{"formula": "arsenopyrite (FeAsS)", "xc": "WC", "computed energy band gap [eV]": 0.79, "lab value": "band gap = 0.78 eV"}
{"formula": "PdSeS", "sg": "Pca21, #29", "case": "+3% [010] uniaxial strain, lateral dimensions fixed", "xc": "rev-vdW-DF2", "strain energy Es [meV/atom]": 1.197, "uniaxial stress σ (positive in tension) [GPa]": 0.658}
{"formula": "AlBP2", "sg": "Amm2, #38", "xc": "PBE+D3(BJ)", "volumetric mass density [g cm⁻³]": 2.293, "average nearest-neighbor distance [angstrom]": 1.989, "unit-cell parameter a [angstrom]": 6.551, "b-axis lattice constant [angstrom]": 3.467, "c lattice constant [angstrom]": 19.08, "average first-shell bond length around the P site [angstrom]": 1.985}
{"formula": "CdZnAsCl", "sg": "R3m", "case": "at 1.5 GPa", "xc": "TPSS", "computed energy band gap [eV]": 0.00}
{"formula": "B2 RuTa", "xc": "TPSS", "V/N [Å3/atom]": 15.7, "lab value": "volume = 16.19 Å³/atom (diffraction)"}
{"formula": "omega-phase Ti", "xc": "PET-MAD-S 1.6 (machine-learned potential)", "energy relative to hcp [meV/atom]": -21.62}
{"formula": "rutile HfO2", "sg": "P42/mnm, #136", "xc": "LDA", "remark": "doubtful", "static k value": 25.1, "lab value": "HfO2 (phase not stated): static permittivity = 25 (298 K)"}
{"formula": "KCdI3", "sg": "Pm-3m, #221", "case": "at p = 2 GPa", "xc": "WC", "average DOS within approximately ±0.2 eV of the Fermi level [states/eV per atom]": 0.314}
{"formula": "ErScAuGa", "sg": "F-43m, #216", "xc": "PET-OMat-S (machine-learned potential)", "vL (polycrystal) [km s⁻¹]": 3.423, "shear sound speed (polycrystalline) [km s⁻¹]": 1.498, "elastic Debye temperature θD [K]": 181.8}
{"formula": "Sb2Te2S", "case": "sheet", "xc": "HSEsol", "electron affinity [eV]": 4.34}
{"formula": "wurtzite GaN", "sg": "P63mc", "case": "+2% biaxial strain in the (0001) plane, other dimensions held", "xc": "r2SCAN", "static k value": 10.6, "lab value": "unstrained GaN (wurtzite, P63mc): static permittivity = 8.9 (298 K)"}
{"formula": "Cs2AgYF6", "sg": "Fm-3m", "xc": "rev-vdW-DF2", "remark": "doubtful", "hole effective mass mh* harmonically averaged over directions [mₑ]": 2.231}
{"formula": "VCo2Sn", "sg": "Fm-3m", "xc": "PBE", "average DOS within approximately ±0.2 eV of the Fermi level [states/eV per atom]": 0.919, "mean Fermi speed [10⁵ m/s]": 1.654, "near-EF spin polarization [%]": 89.71, "maximum site-projected spin moment [μ_B]": 1.049}
{"formula": "Hf2Zr3N5", "sg": "R-3m", "case": "+0.5% uniaxial strain along [010]", "xc": "PBE", "unit-cell parameter a [angstrom]": 3.237, "c lattice constant [angstrom]": 39.58, "volumetric mass density [g cm⁻³]": 9.688, "average nearest-neighbor distance [angstrom]": 2.273, "shortest Zr–neighbor distance in the first coordination shell [angstrom]": 2.289, "maximum distance from Zr to its first-shell neighbors [angstrom]": 2.322}
{"formula": "K2TaNbO6", "sg": "R3m", "case": "-0.75% biaxial strain in the (0001) plane", "xc": "rev-vdW-DF2", "V/N [Å3/atom]": 12.9}
{"formula": "Co2NiCu2", "sg": "Imm2, #44", "case": "+0.5% (010) biaxial strain", "xc": "PBEsol", "maximum distance from Cu to its first-shell neighbors [angstrom]": 2.504, "strain perpendicular to the (010) plane [%]": -0.647}
{"formula": "WMoO4", "sg": "P-6m2", "case": "-1% uniaxial strain along [1-100]", "xc": "PET-MAD-S 1.6+D3(BJ) (machine-learned potential)", "remark": "without LO-TO splitting", "highest Γ-point phonon frequency [cm-1]": 788}
{"formula": "L10 FePd", "case": "at p = 2.5 GPa", "xc": "r2SCAN", "remark": "without LO-TO splitting", "highest Γ-point phonon frequency [cm-1]": 256}
{"formula": "MgF2", "sg": "Imma, #74", "xc": "PBEsol", "volumetric mass density [g cm⁻³]": 1.903, "average nearest-neighbor distance [angstrom]": 1.907, "unit-cell parameter a [angstrom]": 3.865, "b-axis lattice constant [angstrom]": 6.352, "c lattice constant [angstrom]": 8.860, "smallest separation between any magnesium atom and another atom [angstrom]": 1.868, "lab value": "MgF2 (P42/mnm): density = 3.18 g/cm³ (Irtran 1)"}
{"formula": "ordered ZrS1.5Se0.5", "sg": "P3m1, #156", "xc": "HSE06", "computed minimum direct band gap [eV]": 1.789}
{"formula": "zinc-blende HfC", "xc": "PET-OMAD-S (machine-learned potential)", "isotropic shear modulus μ (Hill approximation) [GPa]": 42.56, "Hill Young's modulus EH [GPa]": 117.2, "single-crystal elastic constant C11 [GPa]": 196.1, "single-crystal elastic constant C12 [GPa]": 139.3, "single-crystal elastic constant C44 [GPa]": 55.84, "lab value": "HfC (Fm-3m): shear modulus = 195 GPa (room-temperature experiment of Brown et al. 1966), Young's modulus = 428 GPa (nanoindentation)"}
{"formula": "Mg2Sn", "sg": "P63/mmc, #194", "case": "with the lattice vectors of Ti2Sn", "xc": "LDA", "computed energy band gap [eV]": 0.00, "lab value": "unstrained Mg2Sn (antifluorite, Fm-3m): band gap = 0.33 eV (0 K)"}
{"formula": "LaPd2Ge2", "sg": "I4/mmm, #139", "case": "at p = 2 GPa", "xc": "PET-MAD-S 1.6 (machine-learned potential)", "lowest zone-centre optic mode frequency (negative when imaginary) [cm-1]": 72.06}
{"formula": "CrNiAs2Se6", "sg": "C2, #5", "case": "at p = 8 GPa", "xc": "rev-vdW-DF2", "V/N [Å3/atom]": 19.2}